Computed values

GaCuRhTi in F-43m was studied in MACE-MPA-0 (machine-learned potential), where its lowest optical phonon at the zone centre (negative if imaginary) equals 108.2 cm⁻¹. Sn$_7$S$_2$Se$_2$Te$_3$ in C2/m was studied in r2SCAN meta-GGA, where its formation energy equals -0.33 eV/atom. Within MACE-MPA-0 (machine-learned potential), Zn$_4$CsP$_3$ in P4/mmm (-1.2% strain applied along the [001] axis) is found to have an energy relative to the unstrained cell of 0.363 meV/atom and a uniaxial stress, positive in tension of -0.433 GPa. LaRuBiO6 in P312 was studied in r2SCAN meta-GGA, where its volume equals 14.7 Å³/atom. LaIrH6 in R-3m (-1.2% biaxial strain in the (11-20) plane) was studied in HISS, where its computed smallest direct gap equals 4.541 eV. Within DFT-LDA, CaPN in P21/m (remark: doubtful: it includes the strain energy of another functional's geometry) is found to have a formation energy of -1.07 eV/atom. CdZr$_2$C in P6$_3$/mmc was studied in DFT (PBEsol), where its lowest optical phonon at the zone centre (negative if imaginary) equals 28.45 cm⁻¹, its resistivity from phonons at 300 K (in the basal plane) equals 28.57 μΩ cm, its resistivity from phonons at 300 K (along c) equals 144.2 μΩ cm, its electron-phonon coupling constant λ equals 0.570 and its electrons' mean free path at 300 K equals 4.388 nm. Within DD-r2SCANH, Sr2Ca2SbBiO in I4mm (+2% uniaxial strain along [001], other dimensions held) is found to have a computed band gap of 1.80 eV. Within DFT-LDA, rutile GeO2 in P42/mnm (+2% uniaxial strain along [110]) is found to have a lowest optical phonon at the zone centre (negative if imaginary) of 155.7 cm⁻¹, a mean electronic relative permittivity of 4.358 and a long-wavelength refractive index (mean over directions) of 2.088. Experiment gives unstrained GeO2 (P42/mnm) an electronic permittivity of 4.4 (along c). Experiment gives unstrained GeO2 (tetragonal, rutile, P42/mnm) a refractive index of 2.05. Within DFT (PBEsol), Al2TaC3 in P-3m1 (on the lattice of Zr2TaC3) is found to have a density of states within about 0.2 eV of the Fermi level of 0.306 states/eV per atom. Ni$_2$VSi$_2$ in I4/mmm (in the TaNi$_2$Si$_2$ lattice) was studied in r2SCAN meta-GGA (remark: without LO-TO splitting), where its highest zone-center phonon equals 567 cm-1. Within DFT-LDA, Sc$_2$Te in I4/mmm ((001) biaxial strain, ε = -1.5%) is found to have a volume of 20.8 Å³/atom. Within SCAN, Mg$_2$Cd$_2$SeTe$_3$ in R3m is found to have a computed smallest direct gap of 1.460 eV. SnCaKRbO$_4$ in P2/m (+3% biaxial strain parallel to (001), zero out-of-plane strain) was studied in DFT (PBEsol), where its computed smallest direct gap equals 1.877 eV. Within r2SCAN meta-GGA, PdMg$_5$ in P4/mmm is found to have a formation energy of -0.25 eV/atom. Within HISS, VCuO$_3$ in Cmcm is found to have a volume of 14.2 Å³/atom.